Calculated properties

Within r²SCAN, cubic perovskite O3SnSr (under biaxial strain of +3% in the (111) plane) is found to have a volume per atom of 14 Å^3/atom. Measurements on unstrained O3SnSr (Pnma) find a volume of 13.07 Å³/atom (diffraction).
Within GGA-PBEsol, Ga2Ni2Sr (P4/nmm) (remark: without LO-TO splitting) is found to have a highest phonon wavenumber at q = 0 (without LO–TO splitting) of 232 1/cm.
SiTiV (P4/nmm) was studied in PBEsol+DMFT, where its calculated band gap E_g equals 0.0 eV.
CoNi5S8 (F-43m) (uniaxial strain ε = +2.4% along [110]) was studied in GGA-PBEsol, where its calculated band gap E_g equals 0.0 eV.
Al3CuNiPt (Pmm2) (P = 7.5 GPa) was studied in GGA-PBEsol, where its N(E) within ~0.2 eV of E_F equals 0.414 states/eV per atom.
AgAl2Cu2Rh3 (Pmmm) (uniaxial strain ε = +1.6% along [010]) was studied in LDA (VWN), where its calculated band gap E_g equals 0.0 eV.
Co2WSi3 (P-4m2) (+1.6% biaxial strain in the (001) plane) was studied in GGA-PBEsol, where its calculated band gap E_g equals 0.2 eV.
Within HSE06+D3(BJ), Se2SnTe2Zr (Cm) is found to have a N(E) within ~0.2 eV of E_F of 0.159 states/eV per atom.
Re2S3Se (R3m) was studied in r²SCAN, where its N(E) within ~0.4 eV of E_F equals 0.788 states/eV per atom.
Within PBEsol+U, orthorhombic perovskite MgO3Ti (Pnma) is found to have a calculated E_g^dir of 3.116 eV. In the lab, MgO3Ti (R-3) shows a band gap of 3.7 eV (298 K).
Fe2NiZr3 (I4/mmm) was studied in r²SCAN (remark: doubtful), where its formation energy equals -0.1 eV/atom.
Within SOGGA11, Co2NiTi (P4/mmm) is found to have a magnetic moment of 0.3 μB per atom.
B4CrLa (Cmmm) was studied in vdW-DF-cx, where its calculated band gap E_g equals 0.0 eV.
palmierite-type O8Sr3V2 was studied in GGA-PBEsol, where its electron effective mass equals 2.00 m0.
Within GGA-PBEsol, Co4Nb5W (P4/mmm) is found to have a volume per atom of 14 Å^3/atom.
CoN2Ti2 (I4/mmm) (lattice fixed to that of Hf2CoN2) was studied in GGA-PBEsol, where its N(E) within ~0.2 eV of E_F equals 0.462 states/eV per atom and its spin polarisation near the Fermi level equals 16.64 %.